First-principles data

| Crystal | Symmetry | Theory | Result | observed |
|---|---|---|---|---|
| FeHAs$_{2}$O$_{7}$ | P1 | r²SCAN+U | total magnetic moment per atom 0.00 μB per atom | - |
| Cd(OH)$_{2}$ | Cmc2$_{1}$ | r²SCAN+D3 | total magnetic moment per atom 0.00 μB per atom | - |
| TlBa$_{2}$O$_{3}$F | P4/nmm | HSE | calculated direct band gap 2.73 eV | - |
| Fe2MoO4 | P4122 | HSE | calculated direct band gap 1.37 eV; density ρ 5.77 g cm⁻³ | - |
| CsCl-type GdAl | - | r²SCAN | density ρ 6.37 g cm⁻³; ΔE vs. competing phases 71 meV/atom; cohesive energy of the solid 4.21 eV atom⁻¹; density of states at the Fermi energy 0.20 per eV per atom | density = 5.937 g/cm³ (cubic, X-ray density) |
| NbON | Pmmn | GGA-PBE | density ρ 4.83 g cm⁻³; ΔE vs. competing phases 95 meV/atom; cohesive energy of the solid 6.77 eV atom⁻¹ | - |
| Cs2ThO3 | C2/m | r²SCAN | formation energy -2.69 eV atom⁻¹ | - |
| lutetium nickel manganese oxide Lu$_{2}$NiMnO$_{6}$ | R3 | r²SCAN+U | calculated direct band gap 2.30 eV | Lu2NiMnO6 (P21/c): band gap = 1.56 eV (UV-visible absorption) |